r2SCAN meta-GGA run on ZrLi8O6 (space group R-3, #148) finished: formation energy per atom = -2.38 eV per atom; vs experiment: formation enthalpy = -3564.8 kJ/mol (298 K)
r2SCAN meta-GGA run on Nb8TiC8 (space group P-31m, #162) finished: formation energy per atom = -0.73 eV per atom
r2SCAN+rVV10 run on InCsSBr2 (space group P21/c, #14) finished: formation energy per atom = -1.28 eV per atom
HSE06 hybrid DFT run on Ga2LiSbSe2 (space group I-4m2, #119) finished: formation energy per atom = -0.72 eV per atom
r2SCAN meta-GGA run on PbIn3 (space group R-3m, #166) finished: formation energy per atom = 0.01 eV per atom
r2SCAN+rVV10 run on AgLiTe2 (space group Pnma, #62) finished: formation energy per atom = -0.44 eV per atom
r2SCAN+rVV10 run on wulfenite (PbMoO4) (space group I41/a) finished: formation energy per atom = -2.00 eV per atom; vs experiment: formation enthalpy = -1053 kJ/mol (298 K, Kubaschewski's thermochemical tables)
r2SCAN meta-GGA run on In2IrLi (space group Fm-3m, #225) finished: formation energy per atom = -0.40 eV per atom